CaGeF₆ in R-3; r²SCAN+U ΔSCF, scaled to measurement; predicted lowest Ce³⁺ 4f → 5d excitation energy 4.54 eV
LuP₃O₉ (lutetium metaphosphate) in Cc; r²SCAN+U ΔSCF, scaled to measurement; predicted lowest Ce³⁺ 4f → 5d excitation energy 4.18 eV
Lu₂ZrO₅ in C2/c; r²SCAN+U ΔSCF, scaled to measurement; predicted lowest Ce³⁺ 4f → 5d excitation energy 3.12 eV
CaFe2O4-type strontium yttrate; r²SCAN+U ΔSCF, scaled to measurement; predicted lowest Ce³⁺ 4f → 5d excitation energy 2.60 eV
KLaSiO4 in Pnma; r²SCAN+U ΔSCF, scaled to measurement; predicted lowest Ce³⁺ 4f → 5d excitation energy 3.71 eV
CaMgS2 in P3m1; r²SCAN+U ΔSCF, scaled to measurement; predicted lowest Ce³⁺ 4f → 5d excitation energy 2.81 eV
BaCdCl₄ in I4₁/a; r²SCAN+U ΔSCF, scaled to measurement; predicted lowest Ce³⁺ 4f → 5d excitation energy 3.82 eV
Ca₂PN₃ in Cmce; PBEsol ΔSCF, scaled to measurement; predicted lowest Ce³⁺ 4f → 5d excitation energy 2.31 eV
Ca₄ZnO₅ in I4; PBEsol ΔSCF, scaled to measurement; predicted lowest Ce³⁺ 4f → 5d excitation energy 2.55 eV
Ba₄HfO₆ in R-3c, site: Ba1; r²SCAN+U ΔSCF, scaled to measurement; predicted lowest Ce³⁺ 4f → 5d excitation energy 2.27 eV
La3ScO6 in R-3; r²SCAN+U ΔSCF, scaled to measurement; predicted lowest Ce³⁺ 4f → 5d excitation energy 3.03 eV
NaBa₄Al₂B₈O₁₈Br₃ in P4₂nm; PBEsol ΔSCF, scaled to measurement; predicted lowest Ce³⁺ 4f → 5d excitation energy 3.86 eV